Computed values

GaPO4 (space group I-4), +1% uniaxial strain along [110] | DSH | calculated band gap E_g 9.85 eV; vs lab value: unstrained GaPO4 (P3121): band gap = 7.1 eV
ordered MnS0.25Se0.75 (space group #8), in the unit cell of Zn4SSe3 | DFT-r2SCAN | magnetization M 2.49 μB per atom
Ga7NP3As3 (space group R3m) | PET-OMat-S (machine-learned potential) | elastic stiffness c44 37.56 GPa | VRH Poisson's ratio 0.263 | empirically estimated Vickers hardness 6.004 GPa | v_L (polycrystal) 5.141 km/s | speed of sound (shear waves, polycrystal) 2.914 km/s | Debye temperature (elastic) 351.0 K
AlInCd3S6 (space group #160) | PET-OMat-S+D3(BJ) (machine-learned potential) | ΔH_f -0.67 eV/atom
aluminum monotelluride (space group #160) | r²SCAN+D3(BJ) | atomic volume 31.2 A^3/atom
Pd7V (space group #139), uniaxially strained by +1% along [110] | TASK | electronic density of states near the Fermi level (within about 0.2 eV) 0.834 states/eV per atom
BaCaF4 (space group I41/amd), on the lattice of SrCaF4 | HSE06+BSE | E_b (lowest direct exciton) 1.518 eV | lowest bright exciton energy 8.288 eV | n at 589 nm including e–h interaction 1.585
Sc3In2P4N (space group #8) | SOGGA | calculated band gap E_g 0.00 eV
SnSc2Sb (space group #166), in the unit cell of Sc2SnAs | DFT (LDA) | electronic density of states near the Fermi level (within about 0.2 eV) 0.335 states/eV per atom | mean Fermi speed 6.156 10⁵ m/s
NiPtAl2 (space group P4/mmm) | RPA@r²SCAN | ΔH_f -0.77 eV/atom
MgKRbH4 (space group #107), P = 5 GPa | DFT-r2SCAN | ε_s 6.2
NiPt2Fe (space group #123) | HSEsol | magnetization M 1.41 μB per atom
MgNi4Sb (space group #12) | DFT-PBEsol | ΔH_f -0.11 eV/atom
ErBaB2O6 (space group #148) | DFT-r2SCAN (remark: doubtful: the gap is so narrow that the bands may be inverted) | hole conductivity effective mass (directional harmonic mean) 1.621 m_e
ordered Hg0.5Mg0.5Se (space group #26), +1.2% (001) biaxial strain | vdW-DF3-opt1 | atomic volume 28.1 A^3/atom
WNbSSe3 (space group #156), P = 4 GPa | GFN1-xTB (tight binding) | lowest q = 0 optical phonon frequency ν_opt (minus sign if imaginary) 29.27 cm^-1
ordered Ga0.25Al0.75As (space group #215), +1.5% (001) biaxial strain | DFT-PBEsol | atomic volume 23.3 A^3/atom
NiZrSi (space group #189) | MACE-MPA-0 (machine-learned potential) | elastic stiffness c44 131.7 GPa | VRH Poisson's ratio 0.290 | v_L (polycrystal) 6.526 km/s | speed of sound (shear waves, polycrystal) 3.549 km/s | Debye temperature (elastic) 476.6 K
copper indium telluride (space group #160) | PBEsol+D3(BJ) | calculated band gap E_g 0.00 eV; vs lab value: CuInTe2 (chalcopyrite, I-42d): band gap = 0.96 eV (300 K)
InAgAuPd (space group #119) | MS2 (remark: doubtful: it includes the strain energy of another functional's geometry) | ΔH_f -0.29 eV/atom
Al2S2Se (space group #109) | DFT-PBEsol | average electron effective mass 0.35 m_e
WNi (space group Pmma) | PET-OMat-S (machine-learned potential) (remark: without LO-TO splitting) | highest Γ-point phonon frequency 244 cm^-1
Pt2ZrGe3 (space group #6) | PET-OMat-S (machine-learned potential) (remark: doubtful: it relaxed to a cell whose proportions differ from the given one's by over 8%) | atomic volume 19.7 A^3/atom
SnMoW6 (space group #200), in the unit cell of Nb6MoSn | DFT-r2SCAN | ρ(300 K) 56.3 uOhm cm